{"compound": "VS2H", "space_group": "R3m", "method": "vdW-DF2", "optical transition energy (median) [eV]": 3.210}
{"compound": "CeScSi", "space_group": "I4/mmm", "lab value": "volume 24.26 Å³/atom (diffraction)", "method": "r2SCAN", "remark": "doubtful: the cell isn't fully relaxed", "atomic volume [Å3/atom]": 23.9}
{"compound": "InAgLa4", "space_group": "P4/mmm", "method": "r2SCAN", "atomic volume [Å3/atom]": 31.5}
{"compound": "PtCaAs", "space_group": "P-6m2", "system": "Sr incorporated on the Ca sublattice (Sr_Ca), 25% Sr", "method": "r2SCAN", "unit-cell edge length a [Å]": 4.239, "unit cell dimension c [Å]": 4.247, "average nearest-neighbor distance at the 12-coordinate dopant site [Å]": 3.253, "relative change in volume per atom [%]": 2.925}
{"compound": "ScCsS2", "space_group": "P6_3/mmc", "method": "SOGGA", "remark": "doubtful: it includes the strain energy of another functional's geometry", "heat of formation [eV atom⁻¹]": -1.71}
{"compound": "TaZr3Mg5", "space_group": "Imm2", "method": "SG4", "calculated band gap [eV]": 0.00}
{"compound": "Ta2ZrHfSe8", "space_group": "C2/m", "system": "sheet, 1 layer", "method": "MACE-MPA-0 (machine-learned potential)", "remark": "doubtful: it includes the strain energy of another functional's geometry", "heat of formation [eV atom⁻¹]": -1.04}
{"compound": "Sn3ZrS8", "space_group": "P3m1", "system": "As incorporated on the S sublattice (As_S) (site 4 of 8), 1 in 24", "method": "r²SCAN+D3(BJ)", "net magnetic moment of the simulation cell (spin only) [μB]": 1, "largest single-site spin moment (m_max) [μB]": 0.326}
{"compound": "Co7Ir", "space_group": "Fm-3m", "system": "neutral Co-site vacancy (V_Co) (next to 10 Co and 2 Ir), 32-atom cell", "method": "HISS", "remark": "doubtful: the cells may be in different spin or electronic states, so their differences needn't come from the stated change", "near-Fermi-level density of states (DOS, window half-width ≈ 0.4 eV) [states/eV per atom]": 0.176, "spin polarization around the Fermi energy [%]": -11.16, "net magnetic moment of the simulation cell (spin only) [μB]": 57.77, "largest single-site spin moment (m_max) [μB]": 2.296}
{"compound": "BiIn2IrO8", "space_group": "Cmmm", "system": "(010) facet, 3.5 Å film", "method": "HSE06", "remark": "not the ground state", "magnetic moment per atom [μB per atom]": 0.17}
{"compound": "PdCo", "space_group": "P3m1", "system": "Zn incorporated on the Co sublattice (Zn_Co) (site 1 of 6), 16.7% Zn", "method": "LDA", "near-Fermi-level density of states (DOS, window half-width ≈ 0.4 eV) [states/eV per atom]": 1.663, "spin polarization around the Fermi energy [%]": -11.07, "net magnetic moment of the simulation cell (spin only) [μB]": 4.291, "largest single-site spin moment (m_max) [μB]": 1.890}
{"compound": "TiZrGe2O8", "space_group": "P2", "system": "Al incorporated on the Ge sublattice (Al_Ge) (site 1 of 2), 1 in 4", "method": "LDA", "remark": "doubtful: it includes the strain energy of another functional's geometry", "substitution energy E_sub [eV]": -1.54}
{"compound": "PdTe", "space_group": "R3m", "system": "(11-20) facet, 11.0 Å film", "method": "HSE06", "remark": "doubtful: it includes the strain energy of another functional's geometry", "specific surface energy [J/m²]": 0.35}
{"compound": "BiSAt", "space_group": "P2_1/m", "system": "Br incorporated on the At sublattice (Br_At), 1 in 8", "method": "HISS", "calculated largest gap near E_F [eV]": 2.101, "calculated HOMO-LUMO energy gap ΔE_HL [eV]": 2.101}
{"compound": "cubic Fe3O4", "system": "Cl incorporated on the O sublattice (Cl_O), 1 in 16", "method": "PBEsol", "remark": "doubtful: the cells may be in different spin or electronic states, so their differences needn't come from the stated change", "substitution energy E_sub [eV]": 3.37}
{"compound": "TaSn3S4Se4", "space_group": "Pm", "method": "r²SCAN+D3(BJ)", "unit-cell edge length a [Å]": 6.058, "lattice parameter b [Å]": 7.511, "unit cell dimension c [Å]": 6.470}